Simulation summary

Q: What does DFT-LDA give for the (001) surface of rock salt silver(I) chloride (21.8 Å thick)?
A: The ionisation energy is 5.59 eV.
In experiments on AgCl (Fm-3m), the ionisation energy is 6 eV (photoemission threshold).

Q: What does PBEsol+D3(BJ) give for a sheet of Ga2SeS (remark: doubtful)?
A: The ionisation energy is 5.99 eV.

Q: What does DFT (PBEsol) give for the (100) surface of Cs3BrI2 (space group Cmmm) (6.3 Å thick)?
A: The ionisation energy is 4.89 eV.

Task: estimate the HSE06@PBE result for a freestanding sheet of arsenic(III) selenide (space group C2/m) (thickness of 2 layers).
Answer: ionisation energy 5.44 eV

Q: What does DFT (PBEsol) give for the (001) surface of cubic zirconium oxysulfide (5.7 Å thick)?
A: The ionisation energy is 5.47 eV.

Task: estimate the PBE+D3(BJ) result for a freestanding sheet of WTeSe (space group Pm) (1 ML) (remark: doubtful).
Answer: ionisation energy 4.69 eV

Task: estimate the DFT (PBE) result for the (11-20) surface of ordered In0.25Ga0.75P (space group P3m1) (4.0 Å thick).
Answer: ionisation energy 5.73 eV

Q: What does HSE06 hybrid DFT give for the (11-20) surface of Hg2SeTe (space group P3m1) (6.9 Å film)?
A: The ionisation energy is 5.86 eV.

Q: What does HSEsol give for a freestanding sheet of MoSeTe (space group Pmn2_1) (thickness of 4 layers) (remark: doubtful: the step to a band edge, which was taken from another method's bands, may not hold here)?
A: The ionisation energy is 5.35 eV.

Q: What does r2SCAN meta-GGA give for the (010) surface of cadmium orthosilicate (space group Pbam) (4.9 Å thick)?
A: The ionisation energy is 4.85 eV.

Task: estimate the DFT (PBE) result for a freestanding sheet of germanium monosulfide.
Answer: ionisation energy 5.12 eV

Task: estimate the DFT-LDA result for a sheet of α-GeSe (space group Pnma) (3 layers).
Answer: ionisation energy 4.70 eV
As measured, GeSe (orthorhombic layered, Pnma) has an ionisation energy of 5.48 eV (XPS).

Q: What does DFT (PBEsol) give for the (100) surface of NaGeNO (space group Pca2_1) (14.0 Å thick)?
A: The ionisation energy is 5.58 eV.

Q: What does DFT (PBE) give for the (001) surface of scandium aluminate (space group C2/m) (12.8 Å thick)?
A: The ionisation energy is 6.05 eV.

Q: What does PBE+D3(BJ) give for a freestanding sheet of ordered GaTe0.5Se0.5 (space group P3m1) (1 ML) (remark: doubtful)?
A: The ionisation energy is 5.44 eV.

Q: What does PBE+D3(BJ) give for a freestanding sheet of TiSn3S7Se (space group Cm) (1 ML)?
A: The ionisation energy is 6.39 eV.

Task: estimate the r2SCAN meta-GGA result for a freestanding sheet of SnGeTeSe (remark: doubtful).
Answer: ionisation energy 4.00 eV

Q: What does r2SCAN meta-GGA give for Bi substituting for Ti in a sheet of ZrTiP2Cl2 (1 in 6) (remark: doubtful)?
A: The ionisation energy is 5.90 eV.

Task: estimate the PBE+D3(BJ) result for a freestanding sheet of cadmium(II) chloride (space group R-3m) (thickness of 4 layers).
Answer: ionisation energy 7.94 eV

Task: estimate the HSE06@PBE result for the (100) surface of ordered Hf0.5Zr0.5O2 (space group P2_1) (15.1 Å thick).
Answer: ionisation energy 8.24 eV

Q: What does DFT (PBEsol) give for the (010) surface of InGaS3 (indium gallium sulfide) (space group Cc) (13.3 Å thick)?
A: The ionisation energy is 5.98 eV.

Task: estimate the HSE06@PBE result for the (001) surface of pyrite-type stannic oxide (10.2 Å thick).
Answer: ionisation energy 8.61 eV
Measurements on SnO2 (P42/mnm) find an ionisation energy of 8.6 eV.

Q: What does HSE06@PBE give for the (100) surface of ordered Ge0.5Si0.5O2 (space group Pmn2_1) (5.6 Å thick)?
A: The ionisation energy is 9.40 eV.

Task: estimate the HSEsol result for the (110) surface of chalcopyrite MgSiAs2 (space group I-42d) (6.3 Å film).
Answer: ionisation energy 5.56 eV

Q: What does DFT (PBE) give for germanium on the aluminum site (Ge_{Al}) in a sheet of aluminum trichloride (25% Ge doping)?
A: The ionisation energy is 6.31 eV.

Task: estimate the r²SCAN+rVV10 result for the (100) surface of SrYCoO4 (strontium yttrium cobalt oxide) (space group I4mm) (3.7 Å thick).
Answer: ionisation energy 3.60 eV

Task: estimate the r2SCAN meta-GGA result for a freestanding sheet of MgSn4GeO6 (remark: doubtful).
Answer: ionisation energy 5.61 eV

Q: What does DFT (PBEsol) give for the (100) surface of ordered Cd0.5Zn0.5O (space group Pmn2_1) (8.5 Å thick)?
A: The ionisation energy is 5.81 eV.

Q: What does DFT (PBE) give for the (001) surface of ZnSnO3 (space group C2/m) (5.8 Å film)?
A: The ionisation energy is 7.58 eV.

Q: What does HSE06@PBE give for the (100) surface of Si2CN4 (space group Aea2) (5.5 Å thick)?
A: The ionisation energy is 7.31 eV.

Q: What does r2SCAN meta-GGA give for a (0001)-oriented film of GaAlO3 (gallium aluminum oxide) (around 9 Å in thickness)?
A: The ionisation energy is 6.88 eV.

Task: estimate the DFT (PBEsol) result for the (100) surface of Tl2ZnGeSe4 (space group I-42m) (4.0 Å thick).
Answer: ionisation energy 5.49 eV